Computed values

Compound & Space group & Case & Method & Calculated band gap [eV] & measured \\
\hline
AlGa3N2As2 & No. 8 & - & DFT (LDA) & 0.00 & - \\
RbKCs2Te6 & No. 8 & - & DFT-HSE06 & 1.31 & - \\
LaScO3 & P-6m2 & (11-20) surface, 11.9 Å film & DFT-PBEsol & 0.81 & bulk LaScO3 (Pnma): band gap 6.0 eV (onset of optical conductivity) \\
InRh2Np2(100) surface & No. 127 & 3.7 Å thick & HISS & 0.00 & - \\
Ni2Pt2W & No. 12 & - & optB88-vdW & 0.00 & - \\
Ni4PtPdB2 & No. 38 & - & DFT-r2SCAN & 0.00 & - \\
Al2GaInP4(100) surface & No. 121 & 11.1 Å thick & DFT-PBEsol & 1.14 & - \\
LaSeCl(100) surface & No. 62 & 7.5 Å thick & DFT-PBEsol & 1.61 & - \\